{"formula": "Fe2GaB2", "sg": "P2/m", "xc": "TPSS", "D(E) averaged from about 0.4 eV below to about 0.4 eV above EF [states/eV per atom]": 0.363, "near-EF spin polarization [%]": -5.08, "largest atomic spin magnetic moment [Bohr magnetons]": 1.419}
{"formula": "Mg2SSe", "sg": "I-42d", "xc": "HSE06+BSE", "589 nm refractive index with excitonic contributions included": 2.330}
{"formula": "In4AlBi5", "sg": "I-4", "xc": "PBEsol", "atomic volume [Å³ per atom]": 36.6}
{"formula": "In2Ga3P3As2", "sg": "R3m", "case": "+1.5% biaxial strain in the (11-20) plane, other dimensions held", "xc": "LDA", "computed electronic band gap [eV]": 0.00}
{"formula": "In5B2Sb3As4", "sg": "R3m", "xc": "PET-OMAD-S (machine-learned potential)", "ΔEf [eV per atom]": 0.19}
{"formula": "LaIrPt", "sg": "Imma", "xc": "PBEsol", "ΔEf [eV per atom]": -0.87}
{"formula": "TaV3Sn4", "sg": "Amm2", "xc": "PBEsol", "ΔEf [eV per atom]": -0.02}
{"formula": "BePbN2", "sg": "I-42d", "xc": "LDA", "remark": "without LO-TO splitting", "maximum zone-center phonon frequency (no LO-TO splitting) [cm-1]": 664}
{"formula": "silver monoiodide", "sg": "Cmme", "lab value": "AgI (P63mc): band gap 2.8 eV", "xc": "HSE06+D3(BJ)", "computed electronic band gap [eV]": 3.07}
{"formula": "LiCdPTe4", "sg": "I-4", "xc": "PET-OMat-S (machine-learned potential)", "atomic volume [Å³ per atom]": 35.4}
{"formula": "Au2CdSnSe4", "sg": "I-42m", "xc": "SevenNet-l3i5 (machine-learned potential)", "lowest zone-centre optic mode frequency (negative when imaginary) [cm-1]": -33.86}
{"formula": "Nb4CuGa", "sg": "I422", "xc": "r2SCAN", "lowest zone-centre optic mode frequency (negative when imaginary) [cm-1]": 106.7}
{"formula": "WTa2V3C3", "sg": "P3m1", "xc": "optPBE-vdW", "atomic volume [Å³ per atom]": 12.3}
{"formula": "Ca2MgO3", "sg": "Immm", "xc": "PBEsol", "relative permittivity εr (electronic contribution, averaged over directions)": 3.753, "isotropically averaged refractive index n(λ → ∞)": 1.937}
{"formula": "Rb2CuBi", "sg": "Cmcm", "xc": "HSE06", "conduction-band effective mass [mₑ]": 0.18}
{"formula": "ZnCd2S2Se", "sg": "P1", "xc": "r2SCAN", "remark": "without LO-TO splitting", "maximum zone-center phonon frequency (no LO-TO splitting) [cm-1]": 311}
{"formula": "Hg2SnPbP4", "sg": "I-4", "xc": "PET-OMat-S (machine-learned potential)", "atomic volume [Å³ per atom]": 27.2}
{"formula": "RbBeAs", "sg": "P-6m2", "xc": "HSE06", "computed minimum direct band gap [eV]": 1.528, "directional harmonic mean hole mass ⟨1/mh*⟩⁻¹ [mₑ]": 0.368, "shear modulus (VRH average) [GPa]": 30.38, "E_Hill [GPa]": 72.89, "single-crystal elastic constant C11 [GPa]": 113.7, "single-crystal elastic constant C12 [GPa]": 25.31}
{"formula": "CdZn3O4", "sg": "P3m1", "xc": "r2SCAN", "lowest zone-centre optic mode frequency (negative when imaginary) [cm-1]": 41.77, "Tr(κL)/3 at 300 K [W/m-K]": 12.46, "lattice contribution to the thermal conductivity normal to the c axis at 300 K [W/m-K]": 15.29, "κL,c(300 K) [W/m-K]": 6.814, "average lattice thermal conductivity of the isotopically pure crystal at 300 K [W/m-K]": 13.22}
{"formula": "In2Ga3P3Se3", "sg": "Pmm2", "case": "on the lattice of In2Ga3P3S3", "xc": "SCAN+rVV10", "computed minimum direct band gap [eV]": 0.949}
{"formula": "V5Ag", "sg": "Cmmm", "xc": "PBEsol", "lowest zone-centre optic mode frequency (negative when imaginary) [cm-1]": 116.6}
{"formula": "WVN", "sg": "P3m1", "xc": "PBEsol", "remark": "without LO-TO splitting", "maximum zone-center phonon frequency (no LO-TO splitting) [cm-1]": 570}
{"formula": "gallium orthovanadate", "sg": "P2/c", "xc": "PBEsol", "remark": "without LO-TO splitting", "maximum zone-center phonon frequency (no LO-TO splitting) [cm-1]": 816}
{"formula": "ScNaTe2", "sg": "P-421m", "case": "on the lattice of ScAgTe2", "lab value": "unstrained ScNaTe2 (R-3m): band gap 1.2 eV (powder, optical absorption)", "xc": "MS-B86bl", "computed electronic band gap [eV]": 0.83}
{"formula": "RbNbS2", "sg": "P-6m2", "case": "on the lattice of KNbS2", "xc": "r2SCAN", "computed electronic band gap [eV]": 0.82}
{"formula": "MgTaCo2", "sg": "P4/mmm", "xc": "MACE-MPA-0 (machine-learned potential)", "K0 [GPa]": 123}
{"formula": "orthorhombic lanthanum gallium oxide", "sg": "Pnma", "xc": "PBEsol", "ΔEf [eV per atom]": -2.77}
{"formula": "CsYO2", "sg": "P63/mmc", "xc": "r2SCAN", "remark": "without LO-TO splitting", "maximum zone-center phonon frequency (no LO-TO splitting) [cm-1]": 498}
{"formula": "B2NP", "sg": "Pmn2_1", "case": "-0.75% uniaxial strain along [010]", "xc": "r2SCAN", "unit-cell edge length a [Å]": 2.885, "b-axis length [Å]": 5.026, "lattice constant c [Å]": 4.747, "theoretical density [g/cc]": 3.213, "mean nearest-neighbor separation [Å]": 1.677, "minimum distance from N to its nearest neighbors [Å]": 1.576}
{"formula": "BeCd4S5", "sg": "I-4", "case": "at 0.5 GPa", "xc": "N12", "relative permittivity εr (electronic contribution, averaged over directions)": 5.663, "isotropically averaged refractive index n(λ → ∞)": 2.380, "birefringence (ne − no)": 0.010}
{"formula": "HfPt2Se5Te", "sg": "Cm", "xc": "r2SCAN+D3(BJ)", "ΔEf [eV per atom]": -0.70}
{"formula": "Cu4HgO5", "sg": "I4/m", "xc": "HSE06", "remark": "doubtful: the run may have ended in a false, metastable or unconverged electronic or spin state", "computed electronic band gap [eV]": 0.00}